{"compound": "alpha-Zn2BaAs2", "system": "geometry optimized with r2SCAN", "method": "G0W0@HSE06", "calculated electronic band gap [eV]": 1.07, "experimental value": "Zn2BaAs2 (tetragonal ThCr2Si2-type (beta), I4/mmm): band gap 0.23 eV (ceramic, four-probe dc conductivity)"}